Q: What does PET-OMAD-S (machine-learned potential) give for La3 N4 Zr2 (#164) (remark: without LO-TO splitting)?
A: The highest zone-center phonon frequency is 496 cm⁻¹.

Q: What does PET-OMAD-S+D3(BJ) (machine-learned potential) give for BiSb3S6 (Cm) (at 1 GPa) (remark: without LO-TO splitting)?
A: The highest zone-center phonon frequency is 298 cm⁻¹.

Task: estimate the MACE-MPA-0 (machine-learned potential) result for ScInO2 (P63/mmc) (remark: without LO-TO splitting).
Answer: highest zone-center phonon frequency 472 cm⁻¹

Q: What does vdW-DF2 give for Be1 Hg4 Se5 (#82) (-1% biaxial strain in the (001) plane) (remark: without LO-TO splitting)?
A: The highest zone-center phonon frequency is 373 cm⁻¹.

Q: What does PET-MAD-S 1.6 (machine-learned potential) give for Cl6 Fr1 Rb1 Ti1 (#216) (on the lattice of FrCsTiCl6) (remark: without LO-TO splitting)?
A: The highest zone-center phonon frequency is 321 cm⁻¹.

Task: estimate the DFT (PBEsol) result for zinc germanate (#122) (at 9 GPa) (remark: without LO-TO splitting).
Answer: highest zone-center phonon frequency 767 cm⁻¹
When Zn2GeO4 (R-3) at ambient pressure is measured, the highest zone-centre phonon is 802 cm⁻¹ (micro-Raman).

Q: What does DFT (r2SCAN) give for Heusler TiRu₂Sn (#225) (remark: without LO-TO splitting)?
A: The highest zone-center phonon frequency is 231 cm⁻¹.

Task: estimate the PET-OMAD-S (machine-learned potential) result for Pt2 Rh1 Ta1 (#123) (remark: without LO-TO splitting).
Answer: highest zone-center phonon frequency 191 cm⁻¹

Q: What does DFT (r2SCAN) give for KNa4Cl5 (R-3m) (remark: without LO-TO splitting)?
A: The highest zone-center phonon frequency is 245 cm⁻¹.

Q: What does DFT (r2SCAN) give for B1 Ni1 Rh2 Sc1 (#123) (+3% biaxial strain in the (110) plane, other dimensions held) (remark: without LO-TO splitting)?
A: The highest zone-center phonon frequency is 518 cm⁻¹.

Q: What does DFT (PBEsol) give for Au1 Ni2 Y3 (#123) (on the lattice of Y3Ni2Cu) (remark: without LO-TO splitting)?
A: The highest zone-center phonon frequency is 192 cm⁻¹.

Q: What does DFT (r2SCAN) give for Au1 La1 Mn2 (#160) (remark: not the ground state; without LO-TO splitting)?
A: The highest zone-center phonon frequency is 216 cm⁻¹.

Task: estimate the DFT (PBEsol) result for Sb4AlNAs4 (I-4) (on the lattice of Sb4GaNAs4) (remark: without LO-TO splitting).
Answer: highest zone-center phonon frequency 381 cm⁻¹

Q: What does SOGGA11 give for ordered MgSe₀.₅Te₀.₅ (#166) (+1% uniaxial strain along [1-100], other dimensions held) (remark: without LO-TO splitting)?
A: The highest zone-center phonon frequency is 312 cm⁻¹.

Q: What does SevenNet-l3i5 (machine-learned potential) give for SrHfPt2 (P4/mmm) (remark: without LO-TO splitting)?
A: The highest zone-center phonon frequency is 164 cm⁻¹.

Q: What does DFT (PBEsol) give for Al4 As7 In4 Sb1 (#160) (remark: without LO-TO splitting)?
A: The highest zone-center phonon frequency is 359 cm⁻¹.

Q: What does DFT (r2SCAN) give for In2 S1 Se2 (#44) (remark: doubtful: two programs disagree under PBEsol; without LO-TO splitting)?
A: The highest zone-center phonon frequency is 344 cm⁻¹.

Q: What does DFT (r2SCAN) give for Ba1 O6 Pb1 S1 (#149) (remark: without LO-TO splitting)?
A: The highest zone-center phonon frequency is 708 cm⁻¹.

Task: estimate the DFT (LDA) result for Cl2 Ga1 I1 (#12) (at 6 GPa) (remark: without LO-TO splitting).
Answer: highest zone-center phonon frequency 430 cm⁻¹

Q: What does PET-OMAD-S (machine-learned potential) give for Au2In2Sb (P-3m1) (remark: without LO-TO splitting)?
A: The highest zone-center phonon frequency is 140 cm⁻¹.

Task: estimate the SevenNet-0 (machine-learned potential) result for Bi1 Mg2 O6 Sb1 (#148) (remark: without LO-TO splitting).
Answer: highest zone-center phonon frequency 657 cm⁻¹

Task: estimate the hybrid DFT (HSE06) result for NaNiCl3 (R-3) (remark: without LO-TO splitting).
Answer: highest zone-center phonon frequency 264 cm⁻¹

Q: What does PET-OMat-S (machine-learned potential) give for zincblende beryllium sulfide (#216) (+1% uniaxial strain along [001]) (remark: without LO-TO splitting)?
A: The highest zone-center phonon frequency is 553 cm⁻¹.

Q: What does r2SCAN+D3(BJ)-ATM give for Al1 N3 Y2 (#71) (remark: without LO-TO splitting)?
A: The highest zone-center phonon frequency is 601 cm⁻¹.

Q: What does DFT (r2SCAN) give for Ba3 La1 O9 Y3 (#146) (remark: without LO-TO splitting)?
A: The highest zone-center phonon frequency is 643 cm⁻¹.

Q: What does HISS give for HfTiSi (P4/nmm) (+1.6% uniaxial strain along [110]) (remark: without LO-TO splitting)?
A: The highest zone-center phonon frequency is 374 cm⁻¹.

Q: What does PBEsol+D3(BJ) give for Cd1 Hg4 S1 Te4 (#44) (remark: without LO-TO splitting)?
A: The highest zone-center phonon frequency is 261 cm⁻¹.

Task: estimate the DFT (r2SCAN) result for BaYCuS3 (Cmcm) (+1.12% shear strain between [001] and [010]) (remark: without LO-TO splitting).
Answer: highest zone-center phonon frequency 318 cm⁻¹

Task: estimate the DFT (r2SCAN) result for Fr6 S1 Se1 Te2 (#143) (remark: without LO-TO splitting).
Answer: highest zone-center phonon frequency 366 cm⁻¹

Q: What does DFT (r2SCAN) give for Cd1 Cu1 La2 (#123) (remark: without LO-TO splitting)?
A: The highest zone-center phonon frequency is 109 cm⁻¹.

Q: What does hybrid DFT (HSE06) give for Pd1 Pt3 (#139) (on the lattice of PdCu3) (remark: without LO-TO splitting)?
A: The highest zone-center phonon frequency is 296 cm⁻¹.

Q: What does DFT (PBEsol) give for Ru4 Ta1 Ti3 (#47) (remark: without LO-TO splitting)?
A: The highest zone-center phonon frequency is 281 cm⁻¹.